Computed values

crystal & symmetry & case & method & remark & calculated energy gap [eV] & experiment \\
\hline
InGaO3 & R3c & - & GW (G0W0@PBEsol) & - & 3.13 & InGaO3 (β-Ga2O3 type, C2/m): band gap 3.3 eV (approximate) \\
Pb2MnCa & I-4m2 & - & PBE & - & 0.00 & - \\
PtCdBr6 & R-3m & - & HSE06@PBE & - & 2.02 & - \\
PbSiCSn & R3m & - & PBE+rVV10L & - & 0.00 & - \\
PbMgO2 & P4mm & in the MgSnO2 lattice & LDA & - & 1.83 & - \\
Sc4YN5 & I4/mmm & - & BLYP & doubtful: the gap is so narrow that the bands may be crossed or inverted & 0.12 & - \\
ZnGeI6 & - & sheet & PBE0@PBE & - & 1.78 & - \\
FeSi-type RuSi & P213 & [001] axis strained uniaxially by +0.75% & MS2 & - & 0.32 & unstrained RuSi (P213): band gap 0.26 eV (electrical transport) \\
V6Na3N11 & P4bm & ε_biax = +1.2% in the (100) plane & r²SCAN0 & - & 2.41 & - \\
LaB12Si & P4/mmm & - & revTPSS & - & 0.00 & - \\
TiPbN2 & P4/nmm & ε_biax = -3.6% in the (100) plane & rSCAN & - & 0.21 & - \\
CaF2 & Pnnm & - & HSE06@PBE & - & 9.10 & CaF2 (Fm-3m): band gap 11.8 eV \\
SnZrPb2O6 & P4mm & - & AM05 & - & 2.32 & - \\
V2Ti2HfN5 & R-3m & [0001] axis strained uniaxially by -1.6% & PBEsol & - & 0.00 & - \\
Bi2O3 & P-3m1 & - & PBE0@PBE & - & 2.71 & Bi2O3 (α, monoclinic, P21/c): band gap 2.8 eV \\
InGaP2 & P-4m2 & on the lattice of InGaAs2 & r²SCAN & - & 0.40 & InGaP2 (phase not stated): band gap 1.83 eV (p-type layer in tandem cell) \\